[r2SCAN meta-GGA] CaCd₂P₂ [P3̄m1]: high-frequency dielectric constant ε_∞ = 9.89
[DFT (PBE)] Li₇TlSe₂ [I4/mmm], wavelength: 633, thickness: 10: b* value = 9, chroma in the L*a*b* color space = 10, solar absorptance of a flat surface = 59 %, visible light transmittance of a 10 nm thick film = 53 %, width of the hyperbolic energy window = 1.12 eV
[r2SCAN meta-GGA] CsZnInF₆ [Imma]: V/N = 17.2 Å³ per atom
[r2SCAN meta-GGA] La₂AcNpO₈ [Cmcm]: mass density = 7.84 g/cm^3, formation energy with respect to competing phases = 6 meV atom⁻¹, atomisation energy per atom = 6.64 eV per atom
[r²SCAN+rVV10] NaMgSn [P63/mmc]: net spin moment = 0.00 Bohr magnetons per atom
[r2SCAN meta-GGA] lithium aluminum tetrabromide [P2₁/m]: highest Γ-point phonon frequency without LO–TO splitting = 420 cm⁻¹, frequency of the most intense Raman mode in the 120–400 cm⁻¹ range = 209 cm⁻¹, Raman scattering efficiency of the strongest peak in the 120–400 cm⁻¹ range = 141.4 10⁻⁹ per cm and steradian, combined scattering efficiency of all Raman peaks from 120 to 400 cm⁻¹ (longitudinal optical phonons omitted) = 204.3 10⁻⁹ per cm and steradian, area of the most intense Raman band in the 120–400 cm⁻¹ range as a percentage of the full-spectrum area = 44 %
[r2SCAN meta-GGA] Cs3AgCl2 [P4/mmm]: static dielectric constant ε_0 = 8.4
[r2SCAN meta-GGA] YMgSn [I4/mmm]: compression modulus = 62 GPa
[r2SCAN meta-GGA] CsCuC₄O₄ [Cm]: high-frequency dielectric constant ε_∞ (r2SCAN) = 2.90
[r2SCAN meta-GGA] Li₆Nd(BO₃)₃ [P2₁/c] (remark: 4f levels left out): calculated smallest direct gap = 5.17 eV
[r2SCAN meta-GGA] Li₂Mo₃Ir₁₅ [Cmmm]: V/N = 14.1 Å³ per atom
[r2SCAN meta-GGA] Ho₂ScTaO₇ [Imma], (011) facet: surface energy = 1.01 J/m^2
[r2SCAN meta-GGA] LaMgPb [I4/mmm]: formation energy per atom = -0.62 eV per atom
[r²SCAN+rVV10] SrSnF₄ [P4/nmm]: formation energy per atom = -3.33 eV per atom
[r2SCAN meta-GGA] LuHfO₃F [P2₁]: calculated electronic band gap = 4.71 eV
[r²SCAN+rVV10] FeInSe2 [C2/m]: formation energy per atom = -0.38 eV per atom
[r2SCAN meta-GGA] Ba2Bi2O2S3 [C2/m]: V/N = 25.0 Å³ per atom
[r2SCAN meta-GGA] LiZnGaS₂ [R3m]: V/N = 18.5 Å³ per atom
[r2SCAN meta-GGA] Y3CSb [Cmcm]: formation energy per atom = -0.83 eV per atom
[HSE06+D3] ordered TeI₀.₅Cl₀.₅ [C2/m]: net spin moment = 0.00 Bohr magnetons per atom
[r²SCAN+rVV10] RhTe₆Cl₃ [R3̄c]: mass density = 5.58 g/cm^3, formation energy with respect to competing phases = -20 meV atom⁻¹, atomisation energy per atom = 2.97 eV per atom
[r2SCAN meta-GGA] BaRh [R3̄m]: calculated electronic band gap = 0.00 eV
[r2SCAN meta-GGA] Pd2CuZn [P4/mmm]: electron-phonon resistivity at 300 K = 3.0 uOhm cm
[r²SCAN+rVV10] Ti₂CClF [P3m1]: net spin moment = 0.00 Bohr magnetons per atom
[r²SCAN+rVV10] Na2SnAs2 [Cmc21]: formation energy per atom = -0.42 eV per atom
[HSE06 hybrid DFT] LuTiNbO₆ [Cm]: net spin moment = 0.00 Bohr magnetons per atom
[HSE06 hybrid DFT] valentinite (diantimony trioxide): V/N = 17.9 Å³ per atom [lab value: volume 16.50 Å³/atom (diffraction)]
[r²SCAN+rVV10] SrSbSe₂F [P2₁/c]: V/N = 24.9 Å³ per atom
[HSE06 hybrid DFT] rocksalt caesium chloride [Fm3̄m]: calculated smallest direct gap = 6.31 eV [lab value: CsCl (Pm-3m): band gap 8.4 eV (approximate, exciton absorption not clearly separated, optical absorption)]
[r2SCAN meta-GGA] ZrNiSiAs [P4/nmm]: formation energy per atom = -0.75 eV per atom
[HSE06+D3] MgAl₂Se₄ [R3̄m]: net spin moment = 0.00 Bohr magnetons per atom
[r²SCAN+rVV10] ErCCl [C2/m] (remark: 4f levels left out): calculated electronic band gap = 0.00 eV